PW91 gives ordered Mg0.5Zn0.5O (#122) a V/N of 12 A^3/atom. DFT (LDA) predicts that TaMoSe4 (P-6m2) (-1.2% biaxial strain in the (0001) plane) has a V/N of 20 A^3/atom. rev-vdW-DF2 gives 1T-platinum(IV) selenide (#164) (+0.5% biaxial strain in the (0001) plane) a V/N of 21 A^3/atom. Experiment gives unstrained PtSe2 (P-3m1) a volume of 20.18 Å³/atom (diffraction). optB88-vdW gives Al3B5N4As4 (Cm) a V/N of 14 A^3/atom. DFT-PBEsol predicts that Ti4Ni4GeSi3 (#6) (at 12 GPa) has a V/N of 12 A^3/atom. DFT-r2SCAN gives ZnHF (#216) a V/N of 10 A^3/atom. DFT-PBE gives ordered Sn0.5Si0.5C (#186) (-2.4% biaxial strain in the (0001) plane) a V/N of 13 A^3/atom. SevenNet-0 (machine-learned potential) gives Au3CuIn2 (P-6m2) (at 12 GPa) a V/N of 17 A^3/atom. rigid-ion Morse (force field) predicts that 1T-Li2MnO2 (+0.5% uniaxial strain along [0001]) has a V/N of 9 A^3/atom. Measurements on unstrained Li2MnO2 (P-3m1) find a volume of 9.38 Å³/atom (diffraction). Stillinger-Weber (force field) gives ordered Hg0.5Zn0.5Te (#160) a V/N of 31 A^3/atom. DFT (LDA) gives B11 TiCu a V/N of 13 A^3/atom. When TiCu (P4/nmm) is measured, the volume is 14.22 Å³/atom (diffraction). DFT-PBEsol predicts that GeSb2S2Te2 (I-4m2) has a V/N of 27 A^3/atom. DFT (LDA) gives TaNbAsP (Imm2) (at 2.5 GPa) a V/N of 16 A^3/atom. DFT-PBEsol predicts that ordered Mg0.5Hg0.5Te5 (#12) (at 1 GPa) has a V/N of 30 A^3/atom. DFT-PBE predicts that ordered In0.75Al0.25As (#8) (-1.5% biaxial strain in the (001) plane) has a V/N of 28 A^3/atom. DFT-PBE gives TaVS5 (#6) a V/N of 22 A^3/atom. DFT-PBEsol gives In2CuSn (#12) (at 0.5 GPa) a V/N of 22 A^3/atom. PET-MAD-S 1.6 (machine-learned potential) gives In5GaN6 (P3m1) (+0.5% uniaxial strain along [0001]) a V/N of 15 A^3/atom. PBE+D3(BJ) predicts that Zr5AsPTe4 (#160) (+2% biaxial strain in the (0001) plane) has a V/N of 24 A^3/atom. PET-OMat-S (machine-learned potential) predicts that Bi3N5 (Imm2) has a V/N of 16 A^3/atom. MACE-MPA-0 (machine-learned potential) gives SrPbSn2O6 (#38) a V/N of 14 A^3/atom. DFT-r2SCAN gives wurtzite GaSb (P63mc) (at 2 GPa) a V/N of 28 A^3/atom. PET-OMAD-S (machine-learned potential) gives HfTaSi4 (F222) a V/N of 15 A^3/atom. PBE+D4 gives ordered CdS0.5Se0.5 (#156) (at 1.5 GPa) a V/N of 26 A^3/atom. PBE+D3(BJ) gives In3GaTe2S2 (P3m1) (+1.5% biaxial strain in the (0001) plane) a V/N of 30 A^3/atom. DFT-PBE predicts that A-type Lu2O3 (P-3m1) has a V/N of 13 A^3/atom. Experimentally, Lu2O3 (I213) has a volume of 14.02 Å³/atom (diffraction). DFT-PBEsol gives CoNiCu (I4mm) (-2% biaxial strain in the (100) plane) a V/N of 10 A^3/atom. DFT-PBEsol predicts that cubic scandium mononitride (-0.75% biaxial strain in the (001) plane) has a V/N of 11 A^3/atom. Experimentally, unstrained ScN (Fm-3m) has a volume of 10.94 Å³/atom (diffraction). SevenNet-l3i5 (machine-learned potential) predicts that La2GeSiO7 (Cm) has a V/N of 16 A^3/atom. DFT-PBEsol gives B2 MnPd (#221) (remark: not the ground state) a V/N of 14 A^3/atom. In the lab, it shows a volume of 15.63 Å³/atom (diffraction). PET-OMat-S (machine-learned potential) gives AlWMo (#44) (at 4 GPa) a V/N of 15 A^3/atom. DFT-PBEsol gives ordered Ga0.5Al0.5As (#115) (-3% biaxial strain in the (001) plane) a V/N of 22 A^3/atom.